CrCsP2S7 (C2), arsenic-on-sulfur substitution (site 1 of 4), 1 in 28 by PBEsol+DMFT -> largest lasting moment of a d shell in the paramagnet 3.149 μB, largest instantaneous moment of a d shell 3.351 μB
AuGa (P63/mmc), (11-20) surface, 9.6 Å film by HSEsol (remark: doubtful: it includes the strain energy of another functional's geometry) -> surface energy 1.01 J/m2
IrMgP (P21/c) by r2SCAN meta-GGA -> lattice constant a 5.337 Å, lattice constant b 5.175 Å, lattice constant c 7.510 Å, β of the conventional cell 116.4 °
Mg2S4SeZn3 (I-4m2), (100) surface, 7.8 Å film by r2SCAN meta-GGA -> ionization energy 6.25 eV
2H-S2W, tin-on-sulfur substitution, 1 in 16 by DFT-LDA (remark: doubtful: it includes the strain energy of another functional's geometry) -> substitution energy 3.46 eV
ZnInNO (Pmc21), (010) surface, 17.4 Å film by HSE06 hybrid DFT -> ionization energy 6.05 eV
InAlBi2 (I-42d) by sX-LDA -> computed band gap 0.00 eV
Ba3NaO12SrTa3 (R-3m) by r2SCAN+rVV10 -> volume 13.9 Å³/atom
HfInSc2 (P4/mmm) by HSE03+SOC -> density of states within about 0.2 eV of the Fermi level 0.828 states/eV per atom, mean Fermi velocity 3.563 10⁵ m/s
Cd4Hg2MgZnTe8 (P1) by GGA-PBEsol -> energy of formation -0.37 eV/atom
ramsdellite-type O2Ti by PET-OMat-S+D3(BJ) (machine-learned potential) -> volume 11.2 Å³/atom; vs observed: volume = 11.43 Å³/atom (diffraction)
HfN6Nb2Ti3 (P4/mmm), sodium-on-hafnium substitution, 1 in 4 by HSE06 hybrid DFT (remark: doubtful: it includes the strain energy of another functional's geometry) -> substitution energy 1.98 eV